ordered Ge0.25Si0.75O2 (Cmmm, #65) was studied in r2SCAN-L, where its theoretical minimum direct band gap equals 4.246 eV. ordered Ba0.5Sr0.5AgAs (P-3m1, #164) (cell parameters taken from BaSrAg2P2) was studied in HSE06, where its theoretical minimum direct band gap equals 0.767 eV. chalcopyrite magnesium silicon diphosphide (I-42d, #122) ([100]–[001] shear strain: +1.5%) was studied in HSE06, where its theoretical minimum direct band gap equals 1.983 eV. Measurements on unstrained MgSiP2 (chalcopyrite, I-42d) find a band gap of 2.03 eV. Within LC-ωPBE, SnBiF5 (C2/c) is found to have a theoretical minimum direct band gap of 8.916 eV. Within HSE06+D3, InCl2Br (C2/m, #12) ([010]–[001] shear strain: +1.5%) is found to have a theoretical minimum direct band gap of 4.592 eV, a strain energy per atom of 0.127 meV per atom and a shear stress τ of 0.073 GPa. Within DD-RSH-CAM+SOC, Ca3Te2Se (Immm) is found to have a theoretical minimum direct band gap of 3.263 eV. Within r2SCANh, ordered In0.6Ga0.4P0.8Sb0.2 (Cm, #8) ([100]–[010] shear strain: +2.25%) is found to have a theoretical minimum direct band gap of 1.327 eV, a strain energy per atom of 1.209 meV per atom and a shear stress τ of 0.690 GPa. AlSiCN (P3m1) (at 4 GPa) was studied in evGW0@r2SCAN, where its theoretical minimum direct band gap equals 6.197 eV. ZrSe2 (R-3m) was studied in r2SCAN+D3(BJ), where its theoretical minimum direct band gap equals 1.385 eV. Experimentally, ZrSe2 (P-3m1) has a smallest direct gap of 1.61 eV. BaBeSnO4 (Cm, #8) was studied in DD-PBE0, where its theoretical minimum direct band gap equals 5.655 eV. copper aluminium disulphide (CuAlS2) (P63/mmc, #194) (-1.2% [11-20] uniaxial strain) was studied in r2SCANh, where its theoretical minimum direct band gap equals 2.604 eV. Experimentally, unstrained CuAlS2 (I-42d) has a band gap of 3.6 eV (direct). CdHg2ZnTeS3 (Amm2) (+6.75% shear strain between [010] and [001]) was studied in HSE06, where its theoretical minimum direct band gap equals 0.859 eV, its strain energy per atom equals 11.22 meV per atom and its shear stress τ equals 2.003 GPa. Within r2SCAN-L, ordered RbNa0.5Li0.5S (P-4m2, #115) is found to have a theoretical minimum direct band gap of 3.083 eV. zinc-blende beryllium monoxide was studied in HLE17, where its theoretical minimum direct band gap equals 8.617 eV. In the lab, BeO (wurtzite, P63mc) shows a band gap of 10.6 eV. Sr2TeI2 (P-3m1, #164) (biaxially strained by +2% in the (0001) plane, cell otherwise fixed) was studied in B1WC, where its theoretical minimum direct band gap equals 4.184 eV. AsPO2F6 (P-1, #2) (at p = 2 GPa) was studied in rVV10, where its theoretical minimum direct band gap equals 4.148 eV.